Computed values

Crystal	Space group	System	lab value	Theory	Remark	Result
cubic CsSnBr3	Pm-3m	-	-	DFT-PBE	-	mean atomic volume 41 A^3/atom
Cr3CoS4Br4	-	sheet, -1.2% uniaxial strain along a shortest lattice vector	-	DFT-PBEsol	-	highest spin magnetic moment among all atomic sites 2.643 μB; E_strain 1.524 meV per atom; 2D uniaxial stress σ (positive in tension) -1.455 N/m
cubic K2AuBi	F-43m	-	-	PET-MAD-S 1.6 (machine-learned potential)	without LO-TO splitting	highest phonon wavenumber at q = 0 (without LO–TO splitting) 145 cm-1
Mg6AuAg	P4/mmm	-	-	EAM (force field)	-	bulk modulus 52 GPa
trigonal ordered ZnS0.625Se0.375	P3m1	-1% biaxial strain in the (0001) plane	-	DFT-PBEsol	-	effective mass of electrons 0.14 m₀
tetragonal IrPt3	P4/mmm	-	-	DFT-PBE	-	mean atomic volume 15 A^3/atom
rhombohedral TaNb2WSi4	R3m	-	-	PET-OMAD-S (machine-learned potential)	doubtful: it relaxed to a cell whose proportions differ from the given one's by over 8%; without LO-TO splitting	highest phonon wavenumber at q = 0 (without LO–TO splitting) 376 cm-1
orthorhombic NbW2MoSe8	Pmm2	+1.5% biaxial strain in the (010) plane	-	PBE+D3(BJ)	-	mean atomic volume 21 A^3/atom
MnPSe3	-	nanosheet	-	DFT-PBEsol	not the ground state	magnetic moment per atom 0.9 Bohr magnetons per atom
damiaoite (PtIn2)	-	-	volume = 21.37 Å³/atom (diffraction)	rSCAN	-	mean atomic volume 22 A^3/atom
orthorhombic PbSi3	Fmm2	-	-	DFT-PBEsol	-	ΔEf 0.4 eV atom⁻¹
rhombohedral ScAlO3	R3c	-2.4% uniaxial strain along [0001]	-	rigid-ion Morse (force field)	-	E_strain 4.654 meV per atom; stress along the uniaxial loading direction (positive for tension) -6.179 GPa
TaSiC2	P3m1	at 1.5 GPa	-	RPBE	-	DOS within ~0.4 eV of EF 0.301 states/eV per atom
trigonal In2Al4PAs5	P3m1	-	-	PET-OMat-S (machine-learned potential)	-	c44 9.04 GPa
rhombohedral Li2NbAsO6	R-3	-	-	WC	-	harmonic mean of the directional hole effective masses 2.181 m₀
cubic Mn6IrCoN2	Fm-3m	-	-	SevenNet-l3i5 (machine-learned potential)	-	mean atomic volume 11 A^3/atom